{"compound": "ordered In0.6Ga0.4P0.8As0.2", "space_group": "Imm2", "system": "ε_biax = -0.5% in the (001) plane", "method": "r2SCAN", "volume [Å³ per atom]": 23.8}
{"compound": "CdHg2S3 (cadmium mercury sulfide)", "space_group": "P3m1", "method": "PET-OMAD-S (machine-learned potential)", "volume [Å³ per atom]": 25.1}
{"compound": "Sc4GaC2Sb", "space_group": "P-6m2", "method": "r2SCAN", "volume [Å³ per atom]": 17.6}
{"compound": "Zr3N2 (zirconium nitride)", "space_group": "R-3m", "system": "uniaxial strain ε = -1.2% along [1-100]", "method": "PBEsol", "volume [Å³ per atom]": 14.1}
{"compound": "ordered Mg0.6Zn0.4Se0.4Te0.6", "space_group": "R3m", "method": "PBEsol", "volume [Å³ per atom]": 28.4}
{"compound": "ScIr2NiB", "space_group": "P4/mmm", "method": "HSE06", "volume [Å³ per atom]": 13.1}
{"compound": "SrScSb (strontium scandium antimonide)", "space_group": "I4/mmm", "method": "MACE-MPA-0 (machine-learned potential)", "volume [Å³ per atom]": 30.2}
{"compound": "orthorhombic tridymite (SiO2)", "space_group": "C222_1", "system": "uniaxial strain ε = +0.8% along [100]", "method": "HSE06", "volume [Å³ per atom]": 15.7, "measured": "unstrained SiO2 (C2221): volume = 15.08 Å³/atom (diffraction)"}
{"compound": "Mg4ZnCdS6 (magnesium zinc cadmium sulfide)", "space_group": "C2/m", "method": "vdW-DF2", "volume [Å³ per atom]": 19.3}
{"compound": "Ba3Zn3SbAs2H3", "space_group": "R3", "method": "PET-OMAD-S (machine-learned potential)", "volume [Å³ per atom]": 20.9}
{"compound": "ordered Ta0.5Nb0.5V5", "space_group": "C2/m", "method": "PET-OMat-S (machine-learned potential)", "volume [Å³ per atom]": 14.3}
{"compound": "ordered LaIn0.5Ga1.5Al2", "space_group": "Amm2", "system": "uniaxial strain ε = +0.8% along [001]", "method": "SevenNet-l3i5 (machine-learned potential)", "volume [Å³ per atom]": 21.6}
{"compound": "Ru-Pd-Al compound Ru3PdAl4", "space_group": "Pmmm", "method": "r2SCAN+SOC", "volume [Å³ per atom]": 13.4}
{"compound": "ordered Ge0.25Si0.75", "space_group": "R-3", "system": "uniaxial strain ε = -0.5% along [0001]", "method": "GFN1-xTB (tight binding)", "volume [Å³ per atom]": 20.7}
{"compound": "ordered Hg0.75Zn0.25S0.5Te0.5", "space_group": "Pmm2", "system": "ε_biax = -1.2% in the (001) plane", "method": "Stillinger-Weber (force field)", "volume [Å³ per atom]": 27.4}
{"compound": "Ba-Al compound Ba2Al", "space_group": "I4/mmm", "method": "PBEsol", "volume [Å³ per atom]": 41.2}
{"compound": "ordered Cd0.2Hg0.4Zn0.4Te", "space_group": "R3m", "method": "PBEsol", "volume [Å³ per atom]": 31.7}
{"compound": "Sr2Lu2Cu2Se3S3", "space_group": "Cm", "system": "+1.5% uniaxial strain along [010]", "method": "PET-MAD-S 1.6 (machine-learned potential)", "volume [Å³ per atom]": 22.6}
{"compound": "Fe3GaSi2 (iron gallium silicide)", "space_group": "P6/mmm", "system": "ε_biax = +0.8% in the (0001) plane", "method": "HSE03", "volume [Å³ per atom]": 14.3}
{"compound": "TlGaSSe", "space_group": "R3m", "method": "vdW-DF2", "volume [Å³ per atom]": 30.5}
{"compound": "Ta2Si", "space_group": "I4/mcm", "method": "rMS-RPBEl", "volume [Å³ per atom]": 16.0}
{"compound": "In2SnPb", "space_group": "I-4m2", "system": "+2% uniaxial strain along [010]", "method": "SOGGA", "volume [Å³ per atom]": 26.7}
{"compound": "full-Heusler Co2FeAl", "system": "uniaxial strain ε = +0.75% along [111]", "method": "r2SCAN", "volume [Å³ per atom]": 11.4}
{"compound": "InGa2AlAs4", "space_group": "Pmm2", "method": "PET-OMAD-S (machine-learned potential)", "volume [Å³ per atom]": 24.1}